[DFT (r2SCAN)] yttrium titanium boride Y2Ti3B2 (space group Cm): maximum magnetic moment on an individual atom = 0.98 μB, saturation magnetization = 0.09 T, unsigned degree of spin polarisation at EF = 1 %
[DFT (r2SCAN)] TaNbMn4Sn2 intermetallic (space group P4/mmm), (112) surface plane: work function = 4.4 eV
[r2SCAN+rVV10] copper gallium phosphide Cu3Ga2P4 (space group Cmcm): magnetization M = 0.0 μB per atom
[r2SCAN+U+rVV10] HoCoFeCl7 (space group P-1) (remark: 4f moments left out; the magnetic order is undecided): maximum magnetic moment on an individual atom = 3.60 μB, saturation magnetization = 0.00 T, energy gain of the FM state over the most stable alternative spin configuration = -1 meV per magnetic atom
[DFT (r2SCAN)] magnesium copper arsenide MgCuAs (space group Pnma), (210) surface plane: valence band maximum below the vacuum level = 4.4 eV
[DFT (r2SCAN)] γ-orthorhombic elemental boron: bulk modulus = 227 GPa [experimental value: bulk modulus = 227 GPa (gamma-B, orthorhombic, single crystal, single-crystal XRD under pressure)]
[DFT (r2SCAN)] chromium(III) carbodiimide (Cr2(CN2)3) (space group R-3c): atomic volume = 11 Å^3/atom
[DFT (r2SCAN)] barium samarium magnesium nitride Ba2SmMgN3 (space group P3m1) (remark: 4f moments left out; the magnetic order is undecided): magnetization M = 0.0 μB per atom
[DFT (r2SCAN)] Cr3Pt4Ga (space group Cmmm): E_form = -0.5 eV/atom
[DFT (r2SCAN)] Ag2GaBO4 (space group R-3m): E_form = -1.3 eV/atom
[DFT (r2SCAN)] BaCr2ReO6 (space group P6322): magnetic polarization (J = μ_0M) from r2SCAN = 0.00 T
[r2SCAN+rVV10] bismuth aluminum oxide Bi2AlO5 (space group P21): calculated density = 8.04 g/cm^3, E_hull (compound itself excluded from the hull) = 40 meV atom⁻¹, atomization energy per atom = 4.77 eV/atom
[DFT (r2SCAN)] PtCu22Au4 intermetallic (space group F-43m): calculated density = 11.57 g/cm^3, E_hull (compound itself excluded from the hull) = 37 meV atom⁻¹, atomization energy per atom = 3.91 eV/atom, total DOS at the Fermi energy = 0.33 per eV per atom
[DFT (r2SCAN)] barium titanium palladium arsenide BaTi2PdAs4 (space group P-1): E_form = -0.9 eV/atom
[DFT-PBEsol] Re6MnB3 (space group P63mc): calculated density = 17.52 g/cm^3, total DOS at the Fermi energy = 0.59 per eV per atom
[r2SCAN+rVV10] niobium arsenide Nb3As4 (space group C2/m): magnetization M = 0.0 μB per atom